{"formula": "B11 TiAu", "sg": "P4/nmm, no. 129", "xc": "PET-MAD (a learned potential that was trained on r2SCAN), at its own relaxed structure and not DFT's", "volume per atom [A^3/atom]": 16.9, "observed": "TiAu (Pm-3m): volume = 17.23 Å³/atom (diffraction)"}
{"formula": "indium monoarsenide", "xc": "revPBE+D3", "computed VBM–CBM gap [eV]": 0.00, "observed": "band gap = 0.36 eV"}
{"formula": "beta-Bi2Mo2O9", "xc": "DFT (r2SCAN)", "remark": "the highest polar mode's", "zone-centre transverse optical phonon frequency [1/cm]": 922}
{"formula": "barium pentatitanate", "sg": "P2_1/c, no. 14", "xc": "RPBE", "volume per atom [A^3/atom]": 12.6, "observed": "volume = 11.77 Å³/atom (diffraction)"}
{"formula": "tetragonal cerium dicarbide", "sg": "I4/mmm, no. 139", "xc": "rVV10", "magnetic moment [μB per atom]": 0.00}
{"formula": "monoclinic thallium gallium selenide", "sg": "C2/c, no. 15", "xc": "PBE+D3", "remark": "D3 may have made this false; it relaxed far from the starting structure", "formation energy from the elements [eV per atom]": -0.57}
{"formula": "rocksalt lead monoselenide", "xc": "rVV10", "remark": "without LO-TO splitting", "top zone-centre optical mode [1/cm]": 42, "observed": "zone-centre TO phonon = 5.4 meV (far-infrared reflection)"}
{"formula": "iridium disulphide", "sg": "Pnma, no. 62", "xc": "r2SCAN+D3", "computed VBM–CBM gap [eV]": 0.65, "observed": "optical gap = 0.9 eV (300 K, direct)"}
{"formula": "chromic fluoride", "sg": "R-3c, no. 167", "xc": "MS2", "cell length a [angstrom]": 4.996, "c-axis lattice parameter [angstrom]": 13.245, "observed": "a = 4.989, c = 13.219 Å (VF3 type)"}
{"formula": "Co3Sn2S2", "sg": "R-3m, no. 166", "xc": "rVV10", "m_spin(Co) [μB]": 0.36, "observed": "ordered moment = 0.3 μB (rhombohedral shandite, for Co, earlier transport measurements as cited)"}
{"formula": "Nowotny–Juza lithium zinc phosphide", "xc": "rev-vdW-DF2", "formation energy from the elements [eV per atom]": -0.58}
{"formula": "Sc5Ga3", "sg": "P6_3/mcm, no. 193", "xc": "vdW-DF3-opt2", "magnetic moment [μB per atom]": 0.00}
{"formula": "elemental ruthenium", "xc": "vdW-DF3-opt2", "longitudinal sound speed [km s⁻¹]": 6.98, "speed of sound (shear) [km s⁻¹]": 4.07, "T_Debye [K]": 563, "observed": "longitudinal speed of sound = 6530 m/s (hcp, 293 K), transverse speed of sound = 3740 m/s (hcp), Debye temperature = 580 K (A3)"}
{"formula": "La4Cu6MnS10", "sg": "P-1, no. 2", "xc": "DFT (PBEsol)", "computed direct gap E_g^dir [eV]": 1.20}
{"formula": "calcite-type zinc(II) carbonate", "xc": "LAK, Reuss's bound, as under hydrostatic pressure", "B_0 [GPa]": 134, "observed": "bulk modulus = 124 GPa (compression equation of state)"}
{"formula": "perovskite YTiO3", "sg": "Pnma", "xc": "BEEF-vdW", "cell length a [angstrom]": 5.728, "b-axis lattice constant [angstrom]": 7.706, "c-axis lattice parameter [angstrom]": 5.352, "observed": "a = 5.689, b = 7.609, c = 5.335 Å (293 K, diffraction, on the paper's own axes)"}
{"formula": "franklinite (zinc iron oxide)", "xc": "DFT-LDA", "remark": "without LO-TO splitting", "top zone-centre optical mode [1/cm]": 711, "observed": "highest zone-centre phonon = 647 cm⁻¹ (spinel, 300 K, Raman spectroscopy)"}
{"formula": "chromic sulphate", "sg": "R-3, no. 148", "xc": "DFT (r2SCAN)", "remark": "in its own antiferromagnetic order", "magnetic moment [μB per atom]": 0.00}
{"formula": "CaC2-type LuC2", "sg": "I4/mmm", "xc": "revPBE", "cell length a [angstrom]": 3.602, "c-axis lattice parameter [angstrom]": 6.071, "observed": "a = 3.563, c = 5.964 Å (CaC2 type, 297 K, neutron diffraction)"}
{"formula": "Bi12GeO20", "sg": "I23", "xc": "revTPSS", "cell length a [angstrom]": 10.148, "observed": "a = 10.146 Å (cubic, 298 K)"}
{"formula": "zircon dysprosium orthovanadate", "xc": "B3LYP", "remark": "4f levels left out", "computed direct gap E_g^dir [eV]": 4.78, "observed": "band gap = 3.72 eV (powder, diffuse reflectance)"}
{"formula": "C15 NbCo2", "sg": "Fd-3m, no. 227", "xc": "rev-vdW-DF2", "formation energy from the elements [eV per atom]": -0.18, "observed": "formation enthalpy = -13.7 kcal/mol, or -0.198 eV/atom (298 K)"}
{"formula": "C15 ScAl2", "xc": "HSEsol", "cell length a [angstrom]": 7.521, "observed": "a = 7.579 Å (MgCu2 type)"}
{"formula": "hP12-tungsten diboride", "sg": "P6_3/mmc, no. 194", "xc": "revPBE", "formation energy from the elements [eV per atom]": -0.33}